DFT-HSE06 gives a neutral Te interstitial in Pb4Se3Te (space group I4/mmm) (32-atom cell) a computed widest gap near the Fermi level of 0.557 eV and a computed gap between filled and empty levels of 0.557 eV. PBE0 predicts that an iridium dopant on a vanadium site in barium orthovanadate (space group R-3m) (sublattice concentration 1/8) (remark: doubtful) has a computed widest gap near the Fermi level of 3.742 eV. Experimentally, undoped Ba3V2O8 (rhombohedral, R-3m) has an optical gap of 4.0 eV (fundamental absorption boundary, optical absorption). r2SCAN+D3(BJ) predicts that AuAgF5 (space group C2/c) has a computed widest gap near the Fermi level of 1.336 eV and a computed gap between filled and empty levels of 0.000 eV. DFT-HSE06 predicts that TiMoSTe3 (space group P3m1) has a computed widest gap near the Fermi level of 0.368 eV and a computed gap between filled and empty levels of 0.368 eV. DFT-HSE06 predicts that a cadmium dopant on an indium site in a sheet of InSbGeTe4 (sublattice concentration 1/4) has a computed widest gap near the Fermi level of 0.684 eV, a computed gap between filled and empty levels of 0.000 eV and a largest spin moment on one atom of 0.056 μB. DFT-r2SCAN predicts that an aluminum dopant on a nickel site in perovskite potassium nickel trifluoride (space group Pm-3m) (sublattice concentration 1/6) (remark: doubtful: the moment doesn't fit the electron count, so bands are partly filled on this k-mesh) has a computed widest gap near the Fermi level of 1.550 eV and a computed gap between filled and empty levels of 0.000 eV. Experiment gives undoped KNiF3 (cubic perovskite, Pm-3m) a band gap of 6.2 eV (approximate value). DFT (LDA) gives orthorhombic lanthanum indate (space group Pnma) a computed widest gap near the Fermi level of 2.834 eV and a computed gap between filled and empty levels of 2.834 eV. HSE06+D3(BJ) predicts that a neutral tellurium-on-sulfur antisite (site 2 of 2) in In6TeS2Se3 (space group Cm) (36 atoms/cell) has a computed widest gap near the Fermi level of 1.285 eV and a computed gap between filled and empty levels of 1.285 eV. DD-RSH-CAM predicts that a carbon dopant on an oxygen site (site 2 of 8) in triclinic bismuth tantalate (x_C = 6.25%) has a computed widest gap near the Fermi level of 2.568 eV, a computed gap between filled and empty levels of 2.568 eV, a net spin moment of the cell of 2 μB and a largest spin moment on one atom of 1.169 μB. In experiments on undoped BiTaO4 (P-1), the band gap is 2.77 eV (powder, UV-visible diffuse reflectance). DSH gives a chlorine dopant on an oxygen site (next to 1 Nb) in Mg3Nb2O8 (space group C2/m) (sublattice concentration 1/16) a computed widest gap near the Fermi level of 4.161 eV, a net spin moment of the cell of 1 μB and a largest spin moment on one atom of 0.687 μB. DFT-r2SCAN gives ordered Mg0.25Hg0.125Zn0.625S (space group P3m1) a computed widest gap near the Fermi level of 1.573 eV and a computed gap between filled and empty levels of 1.573 eV. DFT-HSE06 predicts that sodium at a substitutional site in hexagonal diamond silicon (space group P6_3/mmc) (sublattice concentration 1/36) has a computed widest gap near the Fermi level of 0.279 eV and a computed gap between filled and empty levels of 0.000 eV. In the lab, undoped Si (4H, P63/mmc) shows an optical gap of 1.2 eV (single crystal). mBEEF predicts that Na5MoNO4 (space group Cmcm) has a computed widest gap near the Fermi level of 3.032 eV and a computed gap between filled and empty levels of 3.032 eV. PBE0 gives a neutral gallium-on-phosphorus antisite (site 1 of 6) in Ga2AlP3 (space group P3m1) (36 atoms/cell) (remark: doubtful: the moment doesn't fit the electron count, so bands are partly filled on this k-mesh) a computed widest gap near the Fermi level of 0.495 eV, a computed gap between filled and empty levels of 0.000 eV, a net spin moment of the cell of 1 μB and a largest spin moment on one atom of 0.160 μB. TM predicts that a neutral selenium-on-tellurium antisite (site 1 of 6) in ordered W0.25Mo0.75Se0.5Te1.5 (space group Cm) (24 atoms/cell) has a computed widest gap near the Fermi level of 0.543 eV and a computed gap between filled and empty levels of 0.543 eV. DFT-PBEsol predicts that a silicon dopant on a nitrogen site (next to 2 Ga and 2 In) in ordered In0.4Ga0.4Al0.2N (space group Cm) (sublattice concentration 1/25) (remark: doubtful) has a computed widest gap near the Fermi level of 0.334 eV. r2SCAN+D3(BJ) predicts that O substituting for Se in Sb2Se2Te (space group R-3m) (1 in 14) has a computed widest gap near the Fermi level of 0.678 eV and a computed gap between filled and empty levels of 0.678 eV. DFT (LDA) predicts that Mg2SnZnO4 (space group Pmm2) has a computed widest gap near the Fermi level of 0.829 eV and a computed gap between filled and empty levels of 0.829 eV. HISS predicts that a lanthanum dopant on a barium site (site 2 of 2) in Ba2MnO3 (space group C2/c) (sublattice concentration 1/8) (remark: not the ground state; doubtful) has a computed widest gap near the Fermi level of 1.896 eV. HSE06+D3(BJ) gives Sc2Bi3SbTe9 (space group P1) a computed widest gap near the Fermi level of 1.351 eV and a computed gap between filled and empty levels of 1.351 eV. DFT-HSE06 gives KIBr2 (space group R-3m) a computed widest gap near the Fermi level of 2.865 eV and a computed gap between filled and empty levels of 2.865 eV. DFT-HSE06 gives α-arsenic tritelluride a computed widest gap near the Fermi level of 0.830 eV and a computed gap between filled and empty levels of 0.830 eV. Measurements on it find a band gap of 1.0 eV (monoclinic, 0 K). HSE06+D3(BJ) predicts that Yb substituting for Y (next to 1 Cl) in Y2I2Cl (space group C2/m) (1 in 12) has a computed widest gap near the Fermi level of 0.801 eV and a computed gap between filled and empty levels of 0.000 eV. DFT-HSE06 gives a neutral O vacancy (2-fold site) in K2UO4 (space group I4/mmm) (35-atom cell) a computed widest gap near the Fermi level of 2.075 eV, a computed gap between filled and empty levels of 0.659 eV, a net spin moment of the cell of 2 μB and a largest spin moment on one atom of 1.083 μB. DD-RSH-CAM gives As substituting for Cu in CuC2N3 (space group Cmcm) (1 in 6) (remark: doubtful) a computed widest gap near the Fermi level of 2.018 eV and a computed gap between filled and empty levels of 2.018 eV. DFT-PBEsol gives a sulfur dopant on a nitrogen site (next to 3 Ca, 2 Hf and 1 Zr) in Ca3HfZr2N6 (space group C2/m) (sublattice concentration 1/18) a computed widest gap near the Fermi level of 0.466 eV and a computed gap between filled and empty levels of 0.000 eV. DFT-PBEsol predicts that an iridium dopant on a silicon site in disilicon dinitride oxide (space group Cmc2_1) (sublattice concentration 1/24) (remark: doubtful: the cell isn't fully relaxed) has a computed widest gap near the Fermi level of 1.924 eV and a computed gap between filled and empty levels of 0.534 eV. DD-RSH-CAM gives double perovskite Ba2MgUO6 a computed widest gap near the Fermi level of 5.513 eV and a computed gap between filled and empty levels of 5.513 eV. DFT-HSE06 gives the neutral sulfur vacancy (site 4 of 7) in a sheet of ordered HfS1.75Se0.25 (36 atoms/cell) a computed widest gap near the Fermi level of 1.801 eV and a computed gap between filled and empty levels of 0.000 eV. r2SCAN+D4 predicts that Ga9Al6P3As10Te2 (space group P1) (small pair separation) has a computed widest gap near the Fermi level of 1.496 eV and a computed gap between filled and empty levels of 0.000 eV. SCAN+rVV10 gives W2VReS8 (space group Pmm2) a computed widest gap near the Fermi level of 0.595 eV and a computed gap between filled and empty levels of 0.595 eV. DFT-HSE06 predicts that As substituting for Se in MgCd2S2Se (space group Imm2) (1 in 5) has a computed widest gap near the Fermi level of 1.125 eV, a computed gap between filled and empty levels of 1.125 eV, a net spin moment of the cell of 1 μB and a largest spin moment on one atom of 0.385 μB.